Simulation summary

formula; space group; system; method; remark; result; measured
EuGe2-type calcium disilicide; P-3m1; -; DFT-PBEsol; -; "density of states within about 0.2 eV of the Fermi level 0.203 states/eV per atom; mean Fermi velocity 6.586 10⁵ m/s; shear modulus (Hill average) 33.09 GPa; Young's modulus (Hill average) 84.49 GPa; energy relative to the R-3m structure 16.06 meV/atom; Poisson's ratio (Hill average) 0.277"; -
BaSrZr2O6; Cmmm; -; DFT-r2SCAN; doubtful: it includes the strain energy of another functional's geometry; energy relative to the Amm2 structure -0.84 meV/atom; -
Li2PdO2; Immm; (100) biaxial strain, ε = +3%; RPBE; -; "energy relative to the unstrained cell 8.880 meV/atom; mean in-plane stress, positive in tension 4.064 GPa"; -
Ga3N3H2; -; sheet; DFT-PBEsol; -; "height between the outermost atoms 8.622 Å; lattice constant a 3.171 Å; mean distance from the N site to its first shell of neighbours 1.651 Å"; -
antiperovskite La3PbC; -; -; DFT-PBEsol; -; volume 27.6 Å³ per atom; -
Li4Cl3Br; Cmmm; -; DFT-PBE; -; calculated band gap 5.41 eV; -
Hg2ZnTe3; Imm2; under uniaxial strain of -1.5% in the [100] direction; Stillinger-Weber (force field); -; volume 31.6 Å³ per atom; -
Li2TaNbO6; R3; R3 ordered phase, 23% dissimilar pairs; DFT-r2SCAN; doubtful: it includes the strain energy of another functional's geometry; energy relative to the R3 order with 100% unlike pairs 172.3 meV/atom; -
V2InC; P63/mmc; uniaxial strain ∥ [1-100]: +3%, transverse dimensions constant; DFT-PBEsol; -; "density of states within about 0.2 eV of the Fermi level 0.698 states/eV per atom; energy relative to the unstrained cell 11.19 meV/atom; uniaxial stress, positive in tension 8.794 GPa"; -
Sb4Se3Te3; -; atomically thin sheet, εxx = +2.25%, other strain components zero, x ∥ shortest lattice vector; DFT-PBEsol; -; ionization energy 5.32 eV; -
Mg2ZrO4; Fd-3m; -; DFT-PBE; -; "elastic constant C44 85.28 GPa; Poisson's ratio (Hill average) 0.309; longitudinal speed of sound in a polycrystal 7.406 km/s; transverse speed of sound in a polycrystal 3.895 km/s; elastic Debye temperature 569.9 K"; -
rock-salt YN; Fm-3m; +0.8% biaxial strain in the (001) plane; PET-OMat-S (machine-learned potential); -; volume 14.9 Å³ per atom; unstrained YN (Fm-3m): volume = 14.65 Å³/atom (diffraction)
zincblende manganese mononitride; -; (110) biaxial strain, ε = +1%; DFT-PBE; doubtful; density of states within about 0.2 eV of the Fermi level 0.540 states/eV per atom; -
HfZrSnS6; -; atomically thin sheet, biaxially strained in plane by +2.4%; DFT-PBEsol; -; electron affinity 6.08 eV; -
La2YLuO6; P3m1; under uniaxial strain of -0.5% in the [0001] direction; DFT-PBE; -; volume 15.0 Å³ per atom; -
PtNiGeSi; P21; (100) biaxial strain, ε = +1%; PET-OMat-S (machine-learned potential); -; volume 14.5 Å³ per atom; -